Compound  Space group  System  Functional  Remark  Result  observed
RhPd$_{2}$  C2/m  uniaxial strain ∥ [100]: -1.5%  GGA-PBE  -  a 14.07 angstrom; b-axis lattice constant 2.795 angstrom; c lattice constant 4.765 angstrom; mass density 11.81 g/cc; mean NN distance 2.704 angstrom; shortest Rh–neighbor distance in the first coordination shell 2.664 angstrom  -
AgTe$_{3}$  Im$\bar{3}$m  -  GGA-PBE  -  a 6.142 angstrom; mass density 7.033 g/cc; mean NN distance 3.071 angstrom  -
ZrPtSi  F-43m  -  rVV10  -  mean atomic volume 19.6 A^3/atom  ZrPtSi (Pnma): volume = 16.17 Å³/atom (295 K, diffraction)
Sn$_{3}$N$_{4}$  P31c  -  PW91  doubtful  harmonic mean of the directional hole effective masses 1.474 m₀  -
LiCrPBr  P3m1  (0001) plane strained biaxially by +4.5%, remaining dimensions unchanged  GGA-PBEsol  -  maximum spin magnetic moment on a single atom 3.000 μ_B; strain energy E$_{s}$ 28.37 meV/atom; mean in-plane normal stress in the tension-positive convention 5.408 GPa  -
YSc$_{2}$Al$_{3}$N$_{6}$  C2/m  (001) plane strained biaxially by +2%, remaining dimensions unchanged  r²SCAN  -  electron effective mass 0.40 m₀  -
TaNb$_{2}$C$_{3}$  Amm2  with the lattice vectors of TaNb$_{2}$N$_{3}$  optB88-vdW  -  calculated band-gap energy 0.00 eV  -
NaCdBO$_{3}$  C2/c  -  r²SCAN  -  average distance from the Cd site to its 6 nearest neighbors 2.300 angstrom  -
rutile-type SiO$_{2}$  -  applied [001]–[100] shear of +3.6%  GGA-PBE  -  total (electronic + ionic) dielectric constant 11.7  unstrained SiO2 (amorphous, silica glass): static permittivity = 3.8 (298 K)
PdCrO2  C2/m  +3% biaxial strain in the (001) plane, other dimensions held  GGA-PBE  -  calculated band-gap energy 0.00 eV  unstrained PdCrO2 (delafossite, paramagnetic, R-3m): band gap = 0 eV (metallic, no gap)
Hf$_{2}$ZrSSe$_{5}$  P3m1  -1.6% (0001) biaxial strain  PBE+D3(BJ)  -  frequency of the lowest Γ-point optical mode (negative values denote imaginary frequencies) 20.66 1/cm  -
L12 NiAu3  Pm-3m  +1.5% uniaxial strain along [110]  GGA-PBEsol  -  strain energy E$_{s}$ 0.863 meV/atom; uniaxial stress (tension positive) 1.071 GPa  -
Li$_{4}$NbO$_{4}$  I4/m  +1.5% (001) biaxial strain  GGA-PBEsol  -  a 7.744 angstrom; c lattice constant 3.219 angstrom; mass density 3.177 g/cc; mean NN distance 1.936 angstrom; shortest Li–neighbor distance in the first coordination shell 1.936 angstrom; distance from Li to its farthest first-shell neighbor 2.050 angstrom  -
ordered Cd$_{0.25}$Hg$_{0.25}$Zn$_{0.5}$Te  Cm  uniaxial strain ∥ [010]: +1%  PET-MAD-S 1.6 (machine-learned potential)  -  mean atomic volume 31.9 A^3/atom  -
MoTiB$_{2}$  I4$_{1}$md  -  r²SCAN  doubtful: it includes the strain energy of another functional's geometry  heat of formation -0.84 eV per atom  -
Cs$_{2}$SnBr$_{3}$I$_{3}$  R3m  -  GGA-PBEsol  -  mean atomic volume 39.6 A^3/atom  -